Simulation summary

Compound, Symmetry, Case, Functional, Result, lab value
sinoite (Si2N2O), -, under biaxial strain of +1% in the (100) plane, GGA-PBEsol, a 8.892 angstrom; cell length b 5.576 angstrom; unit-cell parameter c 4.916 angstrom; D_calc 2.730 g cm⁻³; avg. NN distance r_NN 1.673 angstrom; shortest center-to-vertex distance in the O coordination polyhedron 1.632 angstrom, "Si2N2O (Cmc21): a = 8.891, b = 5.478, c = 4.83 Å (diffraction, on the paper's own axes); unstrained Si2N2O (sinoite, Cmc21): density 2.84 g/cm³ (calculated from X-ray cell)"
Ga5P2AsSb2, Cm, -4.5% uniaxial strain along [001], GGA-PBEsol, a 13.43 angstrom; cell length b 4.109 angstrom; unit-cell parameter c 9.494 angstrom; D_calc 5.246 g cm⁻³; avg. NN distance r_NN 2.403 angstrom; shortest center-to-vertex distance in the Ga coordination polyhedron 2.319 angstrom, -